Calculated properties

## (010) RaAg$_{2}$SnS$_{4}$ surface [I222, No. 23], thickness t = 3.6 Å
HSE12s results
theoretical band gap: 2.99 eV

## Ca$_{6}$SnSiO$_{2}$ [Fm-3m, No. 225]
MS1 results
theoretical band gap: 0.30 eV

## YTe2 [P4/nmm], (100) surface, 15.3 Å film
HSE06 results
theoretical band gap: 0.00 eV

## Y$_{3}$InN [Pm-3m, No. 221]
PBEsol results
theoretical band gap: 0.00 eV

## (11-20) BaSr$_{2}$Mg$_{2}$In$_{2}$ surface [R-3m, No. 166], thickness t = 7.8 Å
HSE06 results
theoretical band gap: 0.00 eV

## (010) Pb$_{2}$Sn$_{2}$HgS$_{5}$ surface [Cm, No. 8], thickness t = 6.2 Å
HISS+SOC results
theoretical band gap: 1.13 eV

## Sr$_{4}$Bi$_{2}$S [I4/mmm, No. 139]
DD-r2SCANH results
theoretical band gap: 1.25 eV

## (010) CaBiO$_{2}$Cl surface [P2$_{1}$/m, No. 11], thickness t = 8.2 Å
HSE06 results
theoretical band gap: 4.34 eV

## Ta4FeZn [P4/mcc], (101) surface, 7.8 Å film
HSE12 results
theoretical band gap: 0.00 eV

## La3AgAl3Ge2 [P-62m], (10-10) surface, 18.9 Å film
HSE03 results
theoretical band gap: 0.00 eV

## Hg3BiI3 [Pm]
LDA results
theoretical band gap: 0.00 eV

## CoTeMoO$_{6}$ [P2$_{1}$2$_{1}$2, No. 18]
HSE06 results
remark: not the ground state
theoretical band gap: 3.29 eV

## KIrS2 [R3m], (11-20) surface, 12.9 Å film
HISS+SOC results
theoretical band gap: 1.74 eV

## Cu2P [Fm-3m], (111) surface, 6.2 Å film
HSE06 results
theoretical band gap: 0.00 eV

## scheelite SrWO4 [I41/a]
r2SCAN results
theoretical band gap: 4.97 eV

## (100) cobalt phosphosulfide surface [Pmn2$_{1}$, No. 31], thickness t = 13.4 Å
r2SCAN results
theoretical band gap: 0.00 eV
lab value: bulk CoPS (pyrite-type derivative, tetragonal): band gap = 0.4 eV (298 K)

## ordered Sr$_{2}$Al$_{1.5}$Ga$_{1.5}$ [Amm2, No. 38]
AM05 results
theoretical band gap: 0.00 eV

## LaCu2P2 [P4/nmm], (100) surface, 8.4 Å film
HSE06 results
theoretical band gap: 0.00 eV

## Rb$_{2}$K$_{2}$Zn$_{2}$SiGe [Amm2, No. 38]
evGW0@r2SCAN results
theoretical band gap: 1.19 eV

## (110) Zr$_{3}$ZnO surface [Cmcm, No. 63], thickness t = 6.5 Å
HSE06 results
theoretical band gap: 0.00 eV

## (11-20) Bi$_{2}$SbTe surface [R-3m, No. 166], thickness t = 6.9 Å
HSE06 results
theoretical band gap: 0.00 eV

## (10-10) SrPt$_{2}$CuSi$_{2}$ surface [P-3m1, No. 164], thickness t = 7.2 Å
HSEsol results
theoretical band gap: 0.00 eV

## CuBS$_{2}$ [P2$_{1}$, No. 4]
PBE0 results
theoretical band gap: 2.77 eV
lab value: CuBS2 (I-42d): optical gap = 3.61 eV (at an unstated temperature, by diffuse reflectance, on a powder)

## Ti3ZnN [P63/mmc], (10-10) surface, 9.8 Å film
HSE06 results
theoretical band gap: 0.00 eV

## BaSe [Pm-3m]
PBEsol0 results
theoretical band gap: 2.67 eV
lab value: BaSe (NaCl structure, Fm-3m): band gap = 3.42 eV (2 K, indirect, X-Gamma)

## (001) cubic V$_{4}$GaSe$_{8}$ surface, thickness t = 10.0 Å
HSE06 results
remark: doubtful: the cells may differ in a second way, such as a distortion that only some of them made, so their differences needn't come from the stated change
theoretical band gap: 1.35 eV
lab value: bulk V4GaSe8 (cubic lacunar spinel, F-43m): band gap = 0.17 eV (single crystal, 300 K, infrared reflectivity)

## (010) FeCo$_{2}$B surface [Pnma, No. 62], thickness t = 9.8 Å
HSE06 results
theoretical band gap: 0.00 eV

## Zn$_{2}$CdIn$_{3}$P$_{3}$Se$_{3}$ [Cm, No. 8]
MN15-L results
theoretical band gap: 1.49 eV

## (010) gadolinium pyrosilicate surface [P2$_{1}$/c, No. 14], thickness t = 11.0 Å
HISS results
theoretical band gap: 6.25 eV

## D019 MoCo$_{3}$ [P6$_{3}$/mmc, No. 194]
PBEsol+DMFT results
theoretical band gap: 0.00 eV

## (010) PtPd$_{5}$GeSi$_{2}$ surface [Amm2, No. 38], thickness t = 11.2 Å
HSE06 results
theoretical band gap: 0.00 eV

## (10-10) SrPtIn surface [P-62m, No. 189], thickness t = 13.1 Å
HSE06 results
theoretical band gap: 0.00 eV